Crystal; Symmetry; experiment; Method; Volume [Å³ per atom]
Sc2In3; P4/m, #83; -; DFT-PBEsol; 21.9
DyNiAl; P-62m, #189; -; DFT (r2SCAN); 17.8
CdZr2O5; Cmcm; -; hybrid DFT (HSE06); 14.5
Hf3Al2; P42/mnm; -; DFT (r2SCAN); 19.6
K3Cu3P2; R-3m, #166; volume 23.53 Å³/atom (diffraction); r²SCAN+rVV10; 22.6
Mg2RuH6; Fm-3m, #225; -; r²SCAN+rVV10; 7.9
Dy5Hg2Bi; I4/mcm, #140; -; DFT (r2SCAN); 27.8
Na2Cu5Si4O14; P-1, #2; -; r²SCAN+U; 11.8
Cd2MnSnO6; R3; -; DFT (r2SCAN); 12.1
K2GeTe4; P2_1/c, #14; volume 37.42 Å³/atom (diffraction); DFT (r2SCAN); 38.5
Zn2GeSe4; I-42m, #121; -; DFT (r2SCAN); 24.5
L12 Ni3Sn; -; volume 13.03 Å³/atom (diffraction); DFT (r2SCAN); 12.5
SrIn12O19; P6_3/mmc, #194; -; r²SCAN+rVV10; 13.5
Ag3PTe4; Pmn2_1, #31; -; r²SCAN+rVV10; 29.7
Ca2Ir3Al9; Cmcm, #63; volume 16.87 Å³/atom (293 K, diffraction); DFT (r2SCAN); 16.9
BaZrTeO6; P-31c, #163; -; DFT (r2SCAN); 16.2
RbTbTe2; R-3m, #166; -; DFT (r2SCAN); 37.7
CsPb12; R-3, #148; -; DFT (r2SCAN); 33.4
TbDy2Pd; Pnma; -; DFT (r2SCAN); 27.6
ZrSnSe4; P2/m, #10; -; DFT (r2SCAN); 27.6
Mg2Mn3O8; C2/m, #12; -; r²SCAN+U; 10.1
Cr4SiS8; F-43m, #216; -; r²SCAN+U; 18.6
O3-sodium ferrite; -; NaFeO2 (Pna21): volume 13.60 Å³/atom (diffraction); r²SCAN+U; 10.6
Fe3Co5; P4/mmm, #123; -; DFT (r2SCAN); 11.3